Calculated properties

crystal, space group, case, lab value, method, result
O4WYb, "Pbcn, no. 60", -, -, r2SCAN, bulk modulus 117 GPa
GaLiN4Sr2Zn2(010) slab, "Cm, no. 8", -, -, the study of adsorption in HSE06 (starting from r2SCAN's structures), adsorption energy of H by HSE06 -1.49 eV
pseudowollastonite-type strontium germanate, "C2/c, no. 15", -, SrGeO3 (Pm-3m): bulk modulus 194 GPa (powder X-ray diffraction in a diamond anvil cell), r2SCAN+rVV10, bulk modulus 74 GPa
CrO33Ta12(10-1) slab, "C2, no. 5", non-spin-polarized, -, r2SCAN, ionization potential 5.56 eV
Al2C2CrMoTi, "R3m, no. 160", -, -, r2SCAN, largest atomic moment 1.64 μB; magnetisation 0.00 T; size of the spin polarisation at Fermi level 0.00 %; lead of parallel spins over the best other order -37 meV per magnetic atom
Ir3P2SiZr3, "Pnma, no. 62", -, -, r2SCAN, volume 15.6 Å³/atom
BiInLa, "P4/nmm, no. 129", -, -, r2SCAN+rVV10, bulk modulus 49 GPa
Pt2TaTi(111) slab, "P4/mmm, no. 123", -, -, r2SCAN, surface energy 2.18 J/m2
RuTaTe4, "C2/m, no. 12", -, -, r2SCAN, density 7.92 g/cm³; energy above competing phases 19 meV/atom; cohesive energy 4.28 eV/atom; states at Fermi level 0.38 per eV per atom
Zn(NH2)F, Pmm2, -, -, r2SCAN, volume 9.4 Å³/atom
HfLi2N3Sc, "P21/m, no. 11", -, -, r2SCAN, bulk modulus 158 GPa
Ca2O5Sc2(001) slab, "Pnma, no. 62", -, -, r2SCAN+rVV10, surface energy 1.43 J/m2
Ac4O3I4, Pmm2, -, -, rev-vdW-DF2, volume 29.9 Å³/atom
AgP2S6Y, "Cc, no. 9", -, -, r2SCAN+U+rVV10, shear modulus 13 GPa; Young's modulus 33 GPa
AlAs, P42/mnm, -, AlAs (phase not stated): smallest direct gap 3.13 eV (4 K), HSE06, calculated least direct gap 2.27 eV
MoWZr(121) slab, "Imma, no. 74", -, -, r2SCAN, work function 3.92 eV
Cd4InLi8SbSn2Te16, "Pm, no. 6", -, -, r2SCAN+rVV10, magnetic moment 0.00 μB/atom
Cd3Hf4Mg5O16, "C2, no. 5", -, -, r2SCAN, shear modulus 57 GPa; Young's modulus 151 GPa
Bi2Sr9Te6, "Cmcm, no. 63", -, -, r2SCAN+rVV10, magnetic moment 0.00 μB/atom
silicon carbide, "P-3m1, no. 164", -, SiC (R3m): volume 10.36 Å³/atom (diffraction), r2SCAN+rVV10, volume 10.4 Å³/atom
CFe3Zn, "R-3m, no. 166", -, -, r2SCAN, volume 11.3 Å³/atom
Ba4Bi6O19, "I23, no. 197", -, -, HSE06, calculated band gap 0.98 eV
cesium hexafluoroniobate, "R-3, no. 148", -, volume 18.22 Å³/atom (diffraction), r2SCAN, volume 18.1 Å³/atom
Li2N3SiY, "C2/m, no. 12", -, -, r2SCAN, calculated band gap 2.91 eV